First-principles data

## SrLa2WO7 (P21/c)
HSE results
theoretical smallest direct band-gap energy Eg,dir: 4.69 eV
theoretical band gap including spin-orbit coupling: 4.59 eV
theoretical density: 7.00 g/cm3
energy above the lowest-energy combination of other phases: -10 meV atom⁻¹

## orthorhombic Cd3TeS2 (Cmc21)
HSE results
theoretical smallest direct band-gap energy Eg,dir: 1.90 eV
theoretical band gap including spin-orbit coupling: 1.74 eV
theoretical density: 5.15 g/cm3
energy above the lowest-energy combination of other phases: 19 meV atom⁻¹

## Sr5Al10Si14O48 (P1)
HSE results
theoretical smallest direct band-gap energy Eg,dir: 6.12 eV
theoretical band gap including spin-orbit coupling: 6.12 eV

## L-SbOF
HSE06+D3 results
theoretical smallest direct band-gap energy Eg,dir: 4.54 eV
theoretical band gap including spin-orbit coupling: 4.20 eV
theoretical density: 5.41 g/cm3
energy above the lowest-energy combination of other phases: -9 meV atom⁻¹

## Ba2MnB6O12 (R-3)
HSE results
theoretical smallest direct band-gap energy Eg,dir: 5.31 eV

## weberite Pb2Sb2O7 (Ima2)
HSE results
theoretical smallest direct band-gap energy Eg,dir: 3.34 eV

## orthorhombic Ag2HgGeSe2S2 (Pmn21)
HSE results
theoretical smallest direct band-gap energy Eg,dir: 1.04 eV
theoretical band gap including spin-orbit coupling: 1.02 eV
theoretical density: 5.88 g/cm3
energy above the lowest-energy combination of other phases: -4 meV atom⁻¹

## monoclinic Be2GeSiN4 (Pc)
HSE results
theoretical smallest direct band-gap energy Eg,dir: 6.11 eV
theoretical band gap including spin-orbit coupling: 6.07 eV

## Tl2Cu2SnS4 (Ibam)
HSE results
theoretical smallest direct band-gap energy Eg,dir: 1.55 eV
theoretical band gap including spin-orbit coupling: 0.91 eV
observed: band gap 1.4 eV (powder)

## Mn2FeReO6 (P21/c)
r2SCAN+U results
theoretical smallest direct band-gap energy Eg,dir: 0.26 eV

## monoclinic Ag2GeTeS2 (Cc)
r2SCAN+rVV10 results
theoretical smallest direct band-gap energy Eg,dir: 1.37 eV

## tetragonal barium strontium titanium oxide (Ba2SrTi2O7) (I4/mmm)
HSE results
theoretical smallest direct band-gap energy Eg,dir: 3.63 eV
theoretical band gap including spin-orbit coupling: 3.48 eV
theoretical density: 5.74 g/cm3
energy above the lowest-energy combination of other phases: 22 meV atom⁻¹